Simulation summary

According to DFT-HSE06, rhombohedral CaYAgS3 (space group R3m, no. 160) has a calculated least direct gap of 2.19 eV.
At the DFT-HSE06 level, monoclinic BiSbI4Cl2 (space group C2/m, no. 12) shows a calculated least direct gap of 2.31 eV.
At the DFT-HSE06 level, tetragonal Na2CdSnS4 (space group I-42m, no. 121) shows a calculated least direct gap of 2.73 eV.
When ThO2 (fluorite (cubic), Fm-3m) is measured, the band gap is 5.4 eV (single crystal, spectroscopic ellipsometry). At the DFT-HSE06 level, cotunnite-type ThO2 shows a calculated least direct gap of 5.04 eV.
At the DFT-HSE06 level, monoclinic NbOCl3·H2O (space group P21/m, no. 11) shows a calculated least direct gap of 4.24 eV.
Experimentally, Mg3As2 (cubic, Ia-3) has a band gap of 2.6 eV. Experimentally, Mg3As2 (phase not stated) has a density of 3.15 g/cm³ (298 K). According to DFT-HSE06, β-Mg3As2 (space group P-3m1) has a calculated least direct gap of 1.69 eV, a density of 3.49 g/cm³ and an energy above competing phases of 22 meV/atom.
At the DFT-r2SCAN level, triclinic CaSnP2Se6 (space group P-1, no. 2) shows a calculated least direct gap of 1.98 eV.
At the HSE06+D3 level, AgHg2GaTe4 (space group Pm) shows a calculated least direct gap of 0.22 eV, a density of 7.20 g/cm³ and an energy above competing phases of 31 meV/atom.
At the DFT-HSE06 level, trigonal HgAs2O6 (space group P-31m, no. 162) shows a calculated least direct gap of 3.54 eV, a density of 7.19 g/cm³ and an energy above competing phases of -42 meV/atom.
When Al2O3 (α, R-3c) is measured, the band gap is 8.8 eV (direct). According to DFT-HSE06, Al2O3 (space group Pbcn) has a calculated least direct gap of 7.50 eV.
At the DFT-r2SCAN level, hexagonal Tl3BiF6 (space group P-6, no. 174) shows a calculated least direct gap of 2.74 eV.
According to DFT-HSE06, trigonal LiRhSeS (space group P3m1, no. 156) has a calculated least direct gap of 1.91 eV.
According to DFT-HSE06, NaLiTe (space group P-6m2) has a calculated least direct gap of 2.88 eV.
At the DFT-HSE06 level, BiAl2Te2 (space group P-3m1) shows a calculated least direct gap of 0.84 eV.
Measurements on CaTaO2N (orthorhombic perovskite, Pnma) find a band gap of 2.4 eV (powder, diffuse reflectance). At the DFT-r2SCAN level, orthorhombic CaTaO2N (space group Pmc21, no. 26) shows a calculated least direct gap of 2.05 eV.
At the DFT-r2SCAN level, tetragonal Cs2PdH4 (space group I4/mmm, no. 139) shows a calculated least direct gap of 2.95 eV.
In the lab, SiO2 (P42/mnm) shows an optical gap of 8.75 eV (single crystal, 290 K, optical absorption threshold). According to DFT-HSE06, cristobalite SiO2 (space group P41212, no. 92) has a calculated least direct gap of 7.63 eV.
According to DFT-HSE06, monoclinic LiLaO(OH)2 (space group P21/m, no. 11) has a calculated least direct gap of 4.28 eV, a density of 3.07 g/cm³ and an energy above competing phases of 30 meV/atom.
At the DFT-HSE06 level, cubic Pb(BH4)2 (space group Pa-3, no. 205) shows a calculated least direct gap of 4.49 eV.
As measured, InTe (I4/mcm) has a band gap of 0.22 eV (polycrystal, optical absorption) and a density of 6.29 g/cm³ (298 K). According to DFT-HSE06, rhombohedral InTe (space group R-3m, no. 166) has a calculated least direct gap of 1.21 eV and a density of 5.15 g/cm³.
At the DFT-r2SCAN level, MgHg(SCN)4 (space group I-4) shows a calculated least direct gap of 3.07 eV.
At the DFT-HSE06 level, MgTiNi2Bi2 (space group I-42d) shows a calculated least direct gap of 0.47 eV.
At the DFT-HSE06 level, rhombohedral GaNbCl6 (space group R-3, no. 148) shows a calculated least direct gap of 2.21 eV.
According to DFT-HSE06, CdAs2 (space group I4122) has a calculated least direct gap of 1.50 eV.